Benchmark for L12 TiZn3

### Lattice constant a
| source | value | notes |
|---|---|---|
| r2SCAN | 3.881 Å | calculated |
| PBE | 3.922 Å | calculated |
| PBEsol | 3.856 Å | calculated |
| experiment | 3.932 Å | diffraction |

### Volume
| source | value | notes |
|---|---|---|
| PW91 | 14.88 Å³/atom | calculated |
| LAK | 15.22 Å³/atom | calculated |
| LDA | 13.83 Å³/atom | calculated |
| PBEsol | 14.32 Å³/atom | calculated |
| RPBE | 15.56 Å³/atom | calculated |
| r2SCAN | 14.58 Å³/atom | calculated |
| r2SCAN+rVV10 | 14.47 Å³/atom | calculated |
| optB88-vdW | 14.83 Å³/atom | calculated |
| PET-OMat-S (machine-learned potential) | 15.05 Å³/atom | calculated |
| PET-MAD-S 1.6 (machine-learned potential) | 14.52 Å³/atom | calculated |
| SevenNet-0 (machine-learned potential) | 15.15 Å³/atom | calculated |
| PBE | 15.07 Å³/atom | calculated |
| rev-vdW-DF2 | 14.78 Å³/atom | calculated |
| MACE-MPA-0 (machine-learned potential) | 15.17 Å³/atom | calculated |
| experiment | 15.20 Å³/atom | diffraction |